crystal & symmetry & case & measured & functional & remark & result \\
\hline
AuBi$_{2}$Pd & P$\bar{3}$m1 & at 2 GPa & - & r²SCAN+rVV10 & - & N(E) within ~0.2 eV of E$_{F}$ 0.407 states/eV per atom; mean Fermi velocity ⟨v$_{F}$⟩ 7.817 10⁵ m/s \\
Sc2TiZnN & P4/mmm & -4.5% uniaxial strain along [001] & - & vdW-DF-C09 & - & N(E) within ~0.2 eV of E$_{F}$ 0.695 states/eV per atom \\
Fe$_{2}$Si & P$\bar{3}$m1 & +0.8% uniaxial strain along [0001] & - & LDA & - & N(E) within ~0.2 eV of E$_{F}$ 0.648 states/eV per atom; DOS spin polarization near E$_{F}$ 38.56 %; largest local spin magnetic moment μ$_{spin}$ 2.427 μB; magnetocrystalline anisotropy energy E$_{MCA}$ (positive favors an easy axis) -0.044 meV per atom; magneto-crystalline anisotropy energy (MAE) per volume (positive values favour an easy axis) -0.692 MJ/m³; local orbital moment on the most magnetic species 0.016 μB \\
S$_{2}$Ta & R3m & at 6 GPa & - & BEEF-vdW & - & N(E) within ~0.2 eV of E$_{F}$ 0.756 states/eV per atom; mean Fermi velocity ⟨v$_{F}$⟩ 2.729 10⁵ m/s; modulus of rigidity (Hill average) 45.33 GPa; Young's modulus (Voigt–Reuss–Hill average) 115.5 GPa; C$_{11}$ 227.8 GPa; C$_{12}$ 80.34 GPa \\
CeIr3B & Pm-3m & - & - & r²SCAN & - & N(E) within ~0.2 eV of E$_{F}$ 1.125 states/eV per atom; DOS spin polarization near E$_{F}$ 74.35 %; largest local spin magnetic moment μ$_{spin}$ 0.410 μB \\
Fe$_{3}$NiPtV & Pmm2 & at 2.5 GPa & - & PBEsol & doubtful & N(E) within ~0.2 eV of E$_{F}$ 0.994 states/eV per atom; DOS spin polarization near E$_{F}$ -29.60 %; largest local spin magnetic moment μ$_{spin}$ 2.554 μB \\
P$_{2}$Zn & R3m & +1% biaxial strain in the (11-20) plane & - & HSE06 & - & N(E) within ~0.2 eV of E$_{F}$ 0.272 states/eV per atom; mean Fermi velocity ⟨v$_{F}$⟩ 11.09 10⁵ m/s \\
NRb$_{3}$ & Pm$\bar{3}$m & - & - & LDA & - & N(E) within ~0.2 eV of E$_{F}$ 1.342 states/eV per atom; mean Fermi velocity ⟨v$_{F}$⟩ 1.891 10⁵ m/s; modulus of rigidity (Hill average) 2.64 GPa; Young's modulus (Voigt–Reuss–Hill average) 7.33 GPa; C$_{11}$ 13.55 GPa; C$_{12}$ 9.60 GPa \\
BiS$_{6}$Sr$_{2}$Ti & R$\bar{3}$ & - & - & AM05 & - & N(E) within ~0.2 eV of E$_{F}$ 0.583 states/eV per atom \\
Au$_{5}$Mn & Cmmm & - & - & LAK & - & N(E) within ~0.2 eV of E$_{F}$ 0.318 states/eV per atom; DOS spin polarization near E$_{F}$ -16.57 %; largest local spin magnetic moment μ$_{spin}$ 4.296 μB \\
GeNa$_{4}$Si$_{3}$ & Pmm2 & +0.5% biaxial strain in the (010) plane & - & r²SCAN & - & N(E) within ~0.2 eV of E$_{F}$ 0.259 states/eV per atom; strain energy per atom 0.211 meV per atom; average in-plane normal stress (+ tensile, − compressive) 0.446 GPa \\
InMnNb$_{2}$ & P4/mmm & -1% biaxial strain in the (001) plane & - & revTPSS & - & N(E) within ~0.2 eV of E$_{F}$ 0.730 states/eV per atom; mean Fermi velocity ⟨v$_{F}$⟩ 3.647 10⁵ m/s \\
NSn$_{2}$Zn & P6$_{3}$/mmc & on the lattice of Ti2ZnN & - & LDA & - & N(E) within ~0.2 eV of E$_{F}$ 0.311 states/eV per atom \\
AgCa$_{2}$ & P$\bar{6}$2m & - & - & SCAN & doubtful & N(E) within ~0.2 eV of E$_{F}$ 0.604 states/eV per atom \\
Ni2PdSn2 & P3m1 & +1% biaxial strain in the (0001) plane & - & PBEsol & - & N(E) within ~0.2 eV of E$_{F}$ 0.451 states/eV per atom; strain energy per atom 2.908 meV per atom; average in-plane normal stress (+ tensile, − compressive) 2.982 GPa \\
Fe$_{3}$NiZr$_{2}$ & R$\bar{3}$m & - & - & r²SCAN & not the ground state & N(E) within ~0.2 eV of E$_{F}$ 1.096 states/eV per atom; DOS spin polarization near E$_{F}$ -40.31 %; largest local spin magnetic moment μ$_{spin}$ 2.500 μB \\
MgNSc$_{2}$ & P6$_{3}$/mmc & +3% biaxial strain in the (0001) plane, other dimensions held & - & HSE06 & - & N(E) within ~0.2 eV of E$_{F}$ 0.702 states/eV per atom \\
PtRhRu$_{6}$ & P$\bar{6}$m2 & - & - & HSE06 & - & N(E) within ~0.2 eV of E$_{F}$ 0.662 states/eV per atom; modulus of rigidity (Hill average) 180.6 GPa; Young's modulus (Voigt–Reuss–Hill average) 462.1 GPa; C$_{11}$ 616.5 GPa; C$_{12}$ 205.1 GPa; C$_{13}$ 203.9 GPa \\
BiIn & I4/m & - & - & r²SCAN-L & - & N(E) within ~0.2 eV of E$_{F}$ 0.524 states/eV per atom \\
Ni$_{5}$Os$_{4}$ & I4/mmm & - & - & HSE06 & - & N(E) within ~0.2 eV of E$_{F}$ 0.735 states/eV per atom \\
MnCo2Ge & Fm-3m & - & ordered moment = 3.25 μB (for Mn, XMCD) & rVV10 & - & N(E) within ~0.2 eV of E$_{F}$ 0.318 states/eV per atom; mean Fermi velocity ⟨v$_{F}$⟩ 5.058 10⁵ m/s; DOS spin polarization near E$_{F}$ 99.16 %; largest local spin magnetic moment μ$_{spin}$ 2.948 μB \\
Bi$_{2}$Cs$_{2}$Lu$_{2}$S & I4/mmm & +1.6% uniaxial strain along [100] & - & HSE06 & - & N(E) within ~0.2 eV of E$_{F}$ 0.195 states/eV per atom \\
LaZn2GaAl & Imm2 & +1% biaxial strain in the (001) plane, other dimensions held & - & v2-sregTM & - & N(E) within ~0.2 eV of E$_{F}$ 0.299 states/eV per atom \\
Al$_{2}$C$_{3}$W$_{5}$ & R$\bar{3}$m & at 10 GPa & - & r²SCAN & - & N(E) within ~0.2 eV of E$_{F}$ 0.599 states/eV per atom \\
Hf$_{2}$PbV & P4/mmm & - & - & revTPSS & - & N(E) within ~0.2 eV of E$_{F}$ 0.796 states/eV per atom; mean Fermi velocity ⟨v$_{F}$⟩ 3.208 10⁵ m/s \\
CHf$_{2}$Tl & P6$_{3}$/mmc & -3% uniaxial strain along [0001] & - & r²SCAN & - & N(E) within ~0.2 eV of E$_{F}$ 0.241 states/eV per atom; strain energy per atom 12.76 meV per atom; uniaxial stress (tension positive) -7.593 GPa \\
Co$_{4}$Ga$_{2}$IrNi & R$\bar{3}$m & - & - & PBEsol & - & N(E) within ~0.2 eV of E$_{F}$ 1.097 states/eV per atom; DOS spin polarization near E$_{F}$ -58.18 %; largest local spin magnetic moment μ$_{spin}$ 1.313 μB \\
AuNb$_{2}$ & C2/m & - & - & vdW-DF-cx & - & N(E) within ~0.2 eV of E$_{F}$ 0.914 states/eV per atom \\
YIr2Zn3 & P6/mmm & - & - & vdW-DF-cx & - & N(E) within ~0.2 eV of E$_{F}$ 0.913 states/eV per atom \\
As$_{4}$Sc$_{5}$Te & Immm & - & - & PBEsol & - & N(E) within ~0.2 eV of E$_{F}$ 0.211 states/eV per atom \\
N$_{2}$NbRuZr & R3m & -3% uniaxial strain along [0001], other dimensions held & - & AM05 & - & N(E) within ~0.2 eV of E$_{F}$ 0.590 states/eV per atom \\
BaCaLaSrTe$_{4}$ & P2/m & - & - & LDA & - & N(E) within ~0.2 eV of E$_{F}$ 0.305 states/eV per atom \\